DFT results

NaBeBO3 [P-1]
functional: r2SCAN meta-GGA
cell volume per atom: 9.7 Å³/atom

TaU2C3 [P-6m2, no. 187]
functional: r2SCAN meta-GGA
cell volume per atom: 13.4 Å³/atom

osmium dioxide (OsO2) [P21/c, no. 14]
functional: r2SCAN meta-GGA
cell volume per atom: 10.5 Å³/atom
experiment: OsO2 (P42/mnm): volume = 10.75 Å³/atom (diffraction)

Mg8Dy [P-3m1, no. 164]
functional: DFT (PBE)
cell volume per atom: 24.0 Å³/atom

Ga2Mg4Y2Si [Amm2, no. 38]
functional: r2SCAN meta-GGA
cell volume per atom: 21.4 Å³/atom

W3PbO9 [P6/mmm, no. 191]
functional: r2SCAN meta-GGA
cell volume per atom: 13.9 Å³/atom

γ-TiH [P42/mmc]
functional: r2SCAN meta-GGA
cell volume per atom: 9.9 Å³/atom

CoCuNa2F6 [P21/c, no. 14]
functional: r2SCAN meta-GGA
cell volume per atom: 11.5 Å³/atom

HgLuKF6 [P-6, no. 174]
functional: r2SCAN meta-GGA
cell volume per atom: 13.2 Å³/atom

Ir3MgB2 [P6/mmm, no. 191]
functional: r2SCAN meta-GGA
cell volume per atom: 13.1 Å³/atom

MnNiLi2O4 [P1, no. 1]
functional: DFT (PBE)
cell volume per atom: 8.6 Å³/atom

Ba2Fe3O7 [R3m]
functional: r²SCAN+U
cell volume per atom: 18.7 Å³/atom

InCdAcO4 [Pnma, no. 62]
functional: r2SCAN meta-GGA
cell volume per atom: 16.3 Å³/atom

CrMnCl6 [C2, no. 5]
functional: r²SCAN+U
cell volume per atom: 24.2 Å³/atom

Cs3NiO4 [P-1, no. 2]
functional: r²SCAN+U
cell volume per atom: 22.5 Å³/atom

NbTiS2 [P-3m1, no. 164]
functional: DFT (PBE)
cell volume per atom: 15.2 Å³/atom

D8m pentavanadium trisilicide
functional: DFT (PBE)
cell volume per atom: 13.0 Å³/atom
experiment: volume = 13.21 Å³/atom (diffraction)

TbTl4Te5 [C2/m, no. 12]
functional: r²SCAN+rVV10
cell volume per atom: 33.7 Å³/atom

Co4YP2 [P42/mnm, no. 136]
functional: r2SCAN meta-GGA
cell volume per atom: 12.9 Å³/atom

potassium cyanide (KCN) [C2/m, no. 12]
functional: r2SCAN meta-GGA
cell volume per atom: 19.3 Å³/atom

Cs3Sb2I6Cl3 [C2/c, no. 15]
functional: HSEsol
cell volume per atom: 40.2 Å³/atom

Ir2VTi5 [P-4m2, no. 115]
functional: r2SCAN meta-GGA
cell volume per atom: 15.3 Å³/atom

Fe3TiN [P4/nmm, no. 129]
functional: r2SCAN meta-GGA
cell volume per atom: 11.0 Å³/atom

Cu3Ni3Mn4Si2 [Amm2, no. 38]
functional: r2SCAN meta-GGA
cell volume per atom: 12.3 Å³/atom

Ag5Tl3Te4 [Pm, no. 6]
functional: DFT (PBE)
cell volume per atom: 29.6 Å³/atom

VCr2O6 [P21, no. 4]
functional: r²SCAN+U
cell volume per atom: 9.7 Å³/atom

copper(I) vanadate (Cu3VO4) [I-42m, no. 121]
functional: r²SCAN+U
cell volume per atom: 11.5 Å³/atom

elpasolite CrKRb2F6
functional: r²SCAN+U
cell volume per atom: 17.1 Å³/atom
experiment: volume = 17.14 Å³/atom (diffraction)

1T-vanadium dichloride
functional: r2SCAN meta-GGA
cell volume per atom: 22.4 Å³/atom

Na3GaGeO5 [Pna21]
functional: r²SCANh
cell volume per atom: 13.4 Å³/atom

HfTlCsF6 [P3m1, no. 156]
functional: r2SCAN meta-GGA
cell volume per atom: 18.4 Å³/atom

MoMn2Cl7 [C2, no. 5]
functional: r²SCAN+rVV10
cell volume per atom: 23.2 Å³/atom